Calculated properties

Within r²SCAN+rVV10, monoclinic Li5SbO5 in C2/m is found to have a volume of 9.0 Å³/atom. As measured, it has a volume of 9.64 Å³/atom (diffraction).
monoclinic PbGeS3 in P21 was studied in DD-r²SCANH with spin-orbit coupling, where its excess of the least direct gap over the band gap by DD-r2SCANH equals 0.16 eV.
hexagonal Li3MgB4 in P-6m2 was studied in r2SCAN, where its volume equals 10.9 Å³/atom.
tetragonal LiMgN in P4/nmm was studied in rev-vdW-DF2, where its density equals 2.67 g/cm³ and its energy above competing phases equals 162 meV/atom. Experimentally, LiMgN (antifluorite type) has a density of 2.41 g/cm³.
zinc-blende GaAs in F-43m (temperature: 300, bands: hse06, carriers: electrons, doping: 19) was studied in AMSET (r²SCAN's bands fitted to HSE06's, with spin-orbit coupling), where its Seebeck coefficient with 10¹⁹ electrons per cm³ at 300 K by AMSET equals -55 μV/K, its peak power factor with electrons at 300 K by AMSET equals 13.3 μW/(cm K²) and its peak figure of merit with electrons at 300 K for an assumed lattice equals 0.31.
Within HSE06, monoclinic K2TiO2S in C2/c is found to have a calculated least direct gap of 3.98 eV, a density of 2.68 g/cm³ and an energy above competing phases of -3 meV/atom.
GaAlAs2 in P3m1 was studied in r²SCAN+rVV10, where its formation energy equals -0.52 eV/atom.
Within PBE, hexagonal YbNiZn in P-62m is found to have a formation energy of -0.34 eV/atom.
Within r2SCAN, Rb5BrF4 in R-3m is found to have an electronic permittivity by r2SCAN of 2.19.
hexagonal Ca2La3Ge3 in P63/mcm was studied in r2SCAN, where its largest atomic moment equals 0.08 μB and its size of the spin polarisation at Fermi level equals 48 %.
Within PBE, L12 YPd3 in Pm-3m is found to have a formation energy of -0.86 eV/atom. Experiment gives YPd3 (Pm-3m) a formation enthalpy of -316 kJ/mol (direct synthesis calorimetry).
trigonal AlSiS3 in P-31m was studied in r²SCAN+D4, where its volume equals 19.6 Å³/atom.
Within r²SCAN+D4, orthorhombic AgAsS in Pnma is found to have a holes' least distance to the next band, among the states near their edge of 0.31 eV, a hole mass in the lightest direction of 0.11 mₑ, a hole mass in the heaviest direction of 1.08 mₑ, a holes' distance to the next band at their edge of 0.43 eV, a mean mass of the heavier carrier of 0.29 mₑ and a contrast between the electrons' and the holes' directions of 1.1.
rhombohedral CsPd3PbSe2 in R-3m was studied in r²SCAN, from the Fermi surface, where its mean plasma frequency equals 1.46 eV.
Within r²SCAN+rVV10, tetragonal TlAgCdSe2 in I-4m2 (remark: without LO-TO splitting) is found to have a highest zone-center phonon of 167 cm-1.
Within isotropic Eliashberg theory in PBEsol, HfBi2 in I4/mcm is found to have a superconducting temperature by isotropic Eliashberg theory of 0.0 K.
Within r2SCAN, orthorhombic CaHgIn2 in Cmcm is found to have a density of 7.50 g/cm³, an energy above competing phases of 28 meV/atom, a cohesive energy of 2.26 eV/atom and a states at Fermi level of 0.40 per eV per atom.
orthorhombic Cs2GeI2Br2 in Fmm2 was studied in r²SCAN+rVV10, where its magnetic moment equals 0.00 μB/atom.
Within PBEsol with the coupling to phonons, hexagonal HfBeB in P63/mmc is found to have a Sommerfeld coefficient γ of 3.37 mJ/(mol K²).
Within HSE06, orthorhombic LaBi3O4Cl4 in Amm2 is found to have a static dielectric constant of 43.3.
orthorhombic CaCoSi2 in Cmcm was studied in r2SCAN, where its calculated band gap equals 0.00 eV.
Within a learned potential, which relaxed it where DFT didn't, hexagonal Mg4Ni2Zn3Si3 in P-6m2 is found to have a volume, as a learned potential alone relaxes it of 15.34 Å³ per atom, a formation energy, as a learned potential alone relaxes it of -0.129 eV per atom and an energy above rivals, as a learned potential alone relaxes it of 144 meV per atom.
tetragonal SrRh4P3 in P4/mmm was studied in r2SCAN, where its density equals 7.37 g/cm³ and its states at Fermi level equals 0.32 per eV per atom.
NaLuTe2 in R-3m was studied in r2SCAN, where its electronic permittivity equals 6.64.
Within r2SCAN, cubic Ra2BeF6 in Fm-3m is found to have a density of 7.15 g/cm³, an energy above competing phases of 128 meV/atom and a cohesive energy of 5.17 eV/atom.
Within r²SCAN+rVV10, tetragonal Cs3RbKI5 in P4mm is found to have a volume of 44.0 Å³/atom.
Within r2SCAN, orthorhombic MgPtSi in Pnma is found to have a mean ε2 of the transitions between bands from 800 to 2500 nm of 27.0, a mean absorption of a small sphere in water from 700 to 1350 nm of 4.9 μm² per μm³ and a mean absorption of a small sphere in water from 400 to 700 nm of 21.7 μm² per μm³.
Within optB86b-vdW, chloromagnesite (MgCl2) is found to have a volume of 22.3 Å³/atom. In experiments on it, the volume is 21.88 Å³/atom (diffraction).
rhombohedral ScInTe2 in R-3m was studied in r2SCAN, where its density equals 5.59 g/cm³, its energy above competing phases equals 25 meV/atom, its cohesive energy equals 3.74 eV/atom and its states at Fermi level equals 0.10 per eV per atom.
Within HSE06, PbSn(AsO4)2 in C2/m is found to have a calculated band gap of 4.44 eV.
BaSe3 in P-421m was studied in r²SCAN+rVV10, where its mean mass of the heavier carrier equals 2.02 mₑ.
Within r2SCAN, triclinic Hg3TiMoO2F8 in P1 is found to have a density of 5.74 g/cm³, an energy above competing phases of 22 meV/atom and a cohesive energy of 4.02 eV/atom.